{"compound": "MnZrO3", "space_group": "R3c", "method": "hybrid DFT (HSE06)", "calculated minimum direct band gap [eV]": 4.55}
{"compound": "PtTeCl", "space_group": "P-1", "method": "r2SCAN+D4", "magnetic moment [μ_B/atom]": 0.00}
{"compound": "Ni2O7Cl", "space_group": "P-3, no. 147", "method": "DFT (r2SCAN)", "calculated energy band gap [eV]": 1.78}
{"compound": "TiLaSi", "space_group": "I4/mmm, no. 139", "method": "DFT (PBE)", "formation energy [eV/atom]": -0.55}
{"compound": "NiCs2Se4", "space_group": "C2/m, no. 12", "method": "hybrid DFT (HSE06)", "calculated minimum direct band gap [eV]": 1.88}
{"compound": "corundum-type Ta2Mg4O9", "method": "DD-r2SCANH with spin-orbit coupling", "difference between the lowest direct and fundamental band gaps (E_dir − Eg) in DD-r2SCANH [eV]": 0.00}
{"compound": "FeMnLi2O4", "space_group": "C2/c, no. 15", "method": "PBE+U", "formation energy [eV/atom]": -1.98}
{"compound": "Ra11Sb4Se5", "space_group": "C2/m", "method": "DFT (r2SCAN)", "magnetic moment [μ_B/atom]": 0.00}
{"compound": "Sn5NbTh2Ca", "space_group": "Cmcm, no. 63", "method": "DFT (r2SCAN)", "volume [Å³/atom]": 26.8}
{"compound": "U2KCs2Si4O14", "space_group": "Cmmm, no. 65", "method": "DFT (r2SCAN)", "volume [Å³/atom]": 16.5, "experimental value": "volume = 16.42 Å³/atom (296 K, diffraction)"}
{"compound": "NaCsS3", "space_group": "Cmc2_1, no. 36", "method": "r2SCAN+rVV10", "volume [Å³/atom]": 29.8}
{"compound": "Cr2HgO7", "space_group": "R-3c, no. 167", "method": "r2SCAN+U", "volume [Å³/atom]": 18.1}
{"compound": "SnAgBr3", "space_group": "R3c, no. 161", "method": "r2SCAN+rVV10", "magnetic moment [μ_B/atom]": 0.00}
{"compound": "Cs3Sb3O8", "space_group": "P-3m1, no. 164", "method": "DFT (r2SCAN)", "calculated energy band gap [eV]": 1.35}
{"compound": "Co2Tl2Te2Cl", "space_group": "Cmmm, no. 65", "system": "double counting: following, kelvin: 600", "method": "PBEsol+DMFT at 600 K, paramagnetic", "charge gap of the paramagnetic DMFT solution [eV]": 0.0, "DMFT mass enhancement": 6.2, "Sommerfeld coefficient γ per formula unit from DMFT [mJ/(mol K²)]": 131.0, "maximum single-axis long-lived local moment of the paramagnetic phase from DMFT [μB]": 1.7, "largest instantaneous local magnetic moment along one axis from DMFT [μB]": 1.93}
{"compound": "KCu4As2", "space_group": "R-3m", "method": "DFT (r2SCAN)", "formation energy [eV/atom]": -0.23}
{"compound": "ordered RbI0.5Cl0.5", "space_group": "Fm-3m, no. 225", "method": "r2SCAN+rVV10", "ρ [g/cm³]": 3.83, "energy relative to the most stable decomposition products [meV/atom]": 52, "atomisation energy per atom [eV/atom]": 3.05}
{"compound": "CsBiF6 (cesium hexafluorobismuthate)", "space_group": "F-43m, no. 216", "method": "DFT (r2SCAN)", "ρ [g/cm³]": 3.75, "energy relative to the most stable decomposition products [meV/atom]": 55, "atomisation energy per atom [eV/atom]": 3.39}
{"compound": "MnMgSi2O6", "space_group": "C2, no. 5", "method": "r2SCAN+U", "ρ [g/cm³]": 3.59, "experimental value": "MnMgSi2O6 (kanoite, P21/c): density = 3.66 g/cm³"}
{"compound": "VTeS", "space_group": "P2_1/m, no. 11", "method": "DFT (r2SCAN)", "remark": "the magnetic order is undecided", "maximum on-site magnetic moment [μB]": 1.37, "Js [T]": 0.00, "magnitude of the spin polarisation of the Fermi-level density of states [%]": 0.0, "energy change from FM to the most stable non-FM ordering [meV per magnetic atom]": -1}
{"compound": "TaI3Br2", "space_group": "Pmmn, no. 59", "method": "r2SCAN+D4", "formation energy [eV/atom]": -0.71}
{"compound": "HfK2S3", "space_group": "P6_3/mcm, no. 193", "method": "r2SCAN+rVV10", "energy relative to the most stable decomposition products [meV/atom]": 9}
{"compound": "Sr2HgSnTe4", "space_group": "P4/mmm", "method": "hybrid DFT (HSE06)", "formation energy [eV/atom]": -0.99}
{"compound": "TiCs2S6", "space_group": "C2/c, no. 15", "method": "r2SCAN+rVV10", "ρ [g/cm³]": 3.29, "energy relative to the most stable decomposition products [meV/atom]": 91, "atomisation energy per atom [eV/atom]": 3.82}
{"compound": "Al3Au2CuMg3", "space_group": "P-62m, no. 189", "method": "DFT (r2SCAN)", "magnetic moment [μ_B/atom]": 0.00}
{"compound": "Al2Cd2Te5", "space_group": "C2, no. 5", "method": "hybrid DFT (HSE06)", "calculated minimum direct band gap [eV]": 2.28}
{"compound": "PdCs2Br5", "space_group": "P4/mmm, no. 123", "method": "hybrid DFT (HSE06)", "calculated energy band gap [eV]": 1.11}
{"compound": "H2Cl2O5", "space_group": "P1, no. 1", "method": "r2SCAN+D4", "calculated minimum direct band gap [eV]": 3.97}
{"compound": "Ni2Cr3Si", "space_group": "I4_1/a, no. 88", "method": "r2SCAN+rVV10", "ρ [g/cm³]": 6.72, "energy relative to the most stable decomposition products [meV/atom]": 67, "atomisation energy per atom [eV/atom]": 4.52, "N(EF) [per eV per atom]": 0.55}
{"compound": "Be2GdKGe2", "space_group": "P-3m1, no. 164", "method": "DFT (r2SCAN)", "ρ [g/cm³]": 4.65, "energy relative to the most stable decomposition products [meV/atom]": 113, "atomisation energy per atom [eV/atom]": 3.72, "N(EF) [per eV per atom]": 0.15}
{"compound": "Pt2CoNiO6", "space_group": "Cmmm, no. 65", "method": "hybrid DFT (HSE06)", "calculated energy band gap [eV]": 2.70}
{"compound": "SnHgRb2Te4", "space_group": "I-42m, no. 121", "method": "DFT (PBE)", "ρ [g/cm³]": 5.37, "energy relative to the most stable decomposition products [meV/atom]": -4, "atomisation energy per atom [eV/atom]": 2.39}